Computed values

PBEsol gives RbGaBr3 [C2/m] a lowest optical phonon frequency at Γ (imaginary shown as negative) of 17.78 cm-1, an ε_∞ (isotropic average) of 3.123 and a long-wavelength index of refraction (isotropic average) of 1.767.

LDA gives Li2O [P42/mnm] (+1% biaxial strain in the (001) plane) an average volume per atom of 9.2 Å^3/atom. In the lab, unstrained Li2O (Fm-3m) shows a volume of 8.22 Å³/atom (diffraction).

HSE06 predicts that LuYO4 [Cm] (remark: doubtful: it includes the strain energy of another functional's geometry) has a heat of formation of -3.06 eV atom⁻¹.

PBEsol gives TiNbRu4Al2 [Pmm2] an average volume per atom of 14.4 Å^3/atom.

PET-OMat-S+D3(BJ) (machine-learned potential) predicts that TeBr3 [Cm] (at 0.5 GPa) (remark: without LO-TO splitting) has a top zone-centre optical mode of 223 cm-1.

r2SCAN gives Zr4PtGe [I422] a phonon-induced electrical resistivity parallel to the basal plane at 300 K of 106.6 micro-ohm cm, a phonon-induced electrical resistivity in the c direction at 300 K of 74.58 micro-ohm cm, an EPC constant λ of 0.681 and an electron mean free path at 300 K of 1.940 nm.

PBEsol predicts that AgInSe2 [P3m1] has an average volume per atom of 27.6 Å^3/atom. In experiments on AgInSe2 (I-42d), the volume is 27.27 Å³/atom (diffraction).

PBEsol gives NbAs [I41md] (+3.6% shear strain between [100] and [001]) an E_strained − E_unstrained of 5.642 meV atom⁻¹ and a shear stress of 3.218 GPa.